1. LaCo4Al3 intermetallic in R-3m: optB88-vdW formation energy -0.4 eV/atom
2. Al5N2PAs2 in R3m: PET-OMat-S (machine-learned potential) bulk modulus 89 GPa
3. SrZrO3 in Pnma, +2.25% shear strain between [010] and [100]: PET-MAD-S 1.6 (machine-learned potential) energy relative to the unstrained cell 2.005 meV/atom, shear stress 2.052 GPa
4. ordered Ba0.5Sr0.5Bi5 in C2/m, shear strain of +6.75% between the [010] and [100] directions: DFT-HSE06 (remark: doubtful) energy relative to the unstrained cell 4.901 meV/atom
5. ordered Mo3Ge0.5Si0.5 in Pm-3: HSE03 density of states within about 0.2 eV of the Fermi level 0.380 states/eV per atom
6. ruthenium aluminum germanide (Ru4AlGe3) in Im-3m: DFT-PBEsol formation energy -0.4 eV/atom
7. hafnium titanium telluride (HfTi2Te6) in P-31m, (0001)-plane biaxial strain: -2%: r2SCAN+rVV10 (remark: doubtful) energy relative to the unstrained cell 6.588 meV/atom
8. GeSi2C2Sn in P3m1: DFT-HSE06 (remark: doubtful: it includes the strain energy of another functional's geometry) formation energy 0.5 eV/atom
9. GeSi2 in P-3m1, (0001)-plane biaxial strain: +0.5%: WC volume 21 Å³/atom
10. AlNb5 intermetallic in Cmmm, external pressure of 7.5 GPa: DFT-PBEsol lowest optical phonon at the zone centre (negative if imaginary) 109.7 cm⁻¹
11. LaEr2Al intermetallic in P4/mmm, constrained to the LaEr2In lattice: DFT-r2SCAN computed band gap 0.0 eV
12. CaClI in C2/m: HSE06+D3 computed band gap 5.4 eV
13. Lu2In intermetallic in P63/mmc: SevenNet-l3i5 (machine-learned potential) (remark: without LO-TO splitting) highest zone-center phonon 114 cm-1
14. TiRh2Sn intermetallic in I4/mmm: PET-MAD-S 1.6 (machine-learned potential) (remark: without LO-TO splitting) highest zone-center phonon 235 cm-1
15. palladium selenide (Pd3Se2) in R32, external pressure of 7.5 GPa: DFT-HSE06 (remark: without LO-TO splitting) highest zone-center phonon 247 cm-1
16. cesium potassium silver antimonide (CsKAgSb) in Ama2: PET-OMat-S+D3(BJ) (machine-learned potential) formation energy -0.3 eV/atom
17. YSbO3 in R3m: DFT (LDA) bulk modulus 78 GPa
18. NbPt2Zn3 intermetallic in P4/mmm: DFT-HSE06 volume 15 Å³/atom
19. theta-TaN in P-6m2: DFT-r2SCAN volume 11 Å³/atom [measured: volume 10.78 Å³/atom (diffraction)]
20. ordered CaSe0.5Te0.5 in R-3m: mBJ computed band gap 2.2 eV
21. GaAl2N2Sb in Cm: PET-MAD-S 1.6 (machine-learned potential) shear modulus (Hill average) 68.72 GPa, Young's modulus (Hill average) 174.3 GPa, Poisson's ratio (Hill average) 0.268, longitudinal speed of sound in a polycrystal 6.483 km/s, transverse speed of sound in a polycrystal 3.650 km/s, elastic Debye temperature 493.8 K
22. beryllium zinc sulfide (BeZnS2) in P-4m2: SG4 lowest optical phonon at the zone centre (negative if imaginary) 139.0 cm⁻¹
23. radium zirconium tin oxide (Ra2ZrSnO6) in Fm-3m, (001)-plane biaxial strain: -1%: DFT-r2SCAN lowest optical phonon at the zone centre (negative if imaginary) 97.67 cm⁻¹, mean electronic relative permittivity 4.369, long-wavelength refractive index (mean over directions) 2.090, birefringence (extraordinary less ordinary index) 0.000
24. Al7P2As2Sb3 in I-4m2: evGW@r2SCAN computed smallest direct gap 1.685 eV